First-principles data

When ordered Al0.75Ga0.25P0.5Sb0.5 in Pm is calculated with DFT-r2SCAN, the volume is 25 Å³ per atom.
When ordered Mg0.5Hg0.5O in R-3m is calculated with DFT-r2SCAN, the volume is 13 Å³ per atom.
When TaMo2 in P4/mmm is calculated with DFT-PBEsol, the volume is 16 Å³ per atom.
We ran PET-OMAD-S (machine-learned potential) on TiWVC3 in P3m1 (+1% biaxial strain in the (10-10) plane) and found that its volume is 10 Å³ per atom.
We ran PET-OMat-S+D3(BJ) (machine-learned potential) on SbNS2Cl6 in Immm (at 1.5 GPa) and found that its volume is 23 Å³ per atom. In the lab, SbNS2Cl6 (Immm) at ambient pressure shows a volume of 26.22 Å³/atom (diffraction).
We ran SOGGA on Ga2AsN in Cm and found that its volume is 16 Å³ per atom.
We ran DFT-r2SCAN on ScPt5Al2 in I4/mmm and found that its volume is 15 Å³ per atom.
We ran DFT-PBEsol on Mg2AsH in R-3m and found that its volume is 16 Å³ per atom.
When CaAuSb in P63mc is calculated with DFT-HSE06, the volume is 25 Å³ per atom. Measurements on CaAuSb (P63/mmc) find a volume of 23.85 Å³/atom (diffraction).
When HfCl2IBr in Pc is calculated with PET-OMat-S+D3(BJ) (machine-learned potential), the volume is 33 Å³ per atom.
When MgLu3O in Pm-3m (+1% biaxial strain parallel to (111)) is calculated with DFT-HSE06, the volume is 21 Å³ per atom.
We ran r²SCAN-L on K2BaMo2O8 in R-3m and found that its volume is 17 Å³ per atom.
When Sb2ScAlO6 in R3m is calculated with r²SCAN+rVV10, the volume is 13 Å³ per atom.
We ran DFT-PBEsol on SbAsP6 in R3 and found that its volume is 21 Å³ per atom.
We ran DFT (LDA) on SnPb2SiO8 in Cmmm and found that its volume is 12 Å³ per atom.
We ran DFT-PBEsol on MgSb2 in Immm and found that its volume is 26 Å³ per atom.
When RbGaBr2Cl in P-1 is calculated with DFT (LDA), the volume is 31 Å³ per atom.
We ran CHGNet 0.3.0 (machine-learned potential) on Ba2SrLa3Ca6 in I4mm and found that its volume is 45 Å³ per atom.
We ran r²SCAN+D3(BJ) on As2Sb2S3 in R-3m (remark: doubtful: it relaxed to a cell whose proportions differ from the given one's by over 8%) and found that its volume is 24 Å³ per atom.
When Mg3Pt6CoNi2 in C2/m is calculated with SOGGA, the volume is 14 Å³ per atom.
We ran GFN1-xTB (tight binding) on 8H-SiC (at 7.5 GPa) and found that its volume is 11 Å³ per atom. Experimentally, SiC (8-layer polytype, P63mc) at ambient pressure has a volume of 10.34 Å³/atom (diffraction).
When ordered Ga0.25In0.75As in P2/m (at 1.5 GPa) is calculated with DFT-r2SCAN, the volume is 22 Å³ per atom.
When Sc3In2Al2N7 in R-3m (+2% biaxial strain in the (0001) plane) is calculated with DFT-r2SCAN, the volume is 11 Å³ per atom.
We ran DFT-HSE06 on HfZn2Ge in P4/mmm and found that its volume is 16 Å³ per atom.
We ran DFT-PBEsol on CsYCdBr6 in P312 and found that its volume is 40 Å³ per atom.
We ran N12 on RbKAgP in P21/m and found that its volume is 29 Å³ per atom.
When PdIn in P63/mmc is calculated with SCAN+rVV10, the volume is 20 Å³ per atom.
We ran MACE-MPA-0 (machine-learned potential) on Pt2Al3 in R-3m and found that its volume is 15 Å³ per atom.
When Nb2O5 in C2/m (uniaxial strain ε = -0.8% along [100]) is calculated with r²SCAN+rVV10 (remark: doubtful: it relaxed to a cell whose proportions differ from the given one's by over 8%), the volume is 16 Å³ per atom. Measurements on unstrained Nb2O5 (C2/m) find a volume of 14.64 Å³/atom (diffraction).
When K2LiScI3Br3 in Cm is calculated with PET-OMat-S (machine-learned potential), the volume is 35 Å³ per atom.
We ran DFT-PBEsol on In3Al3As4Sb2 in Cm and found that its volume is 27 Å³ per atom.
When BaSeSO6 in R3 is calculated with optPBE-vdW, the volume is 22 Å³ per atom.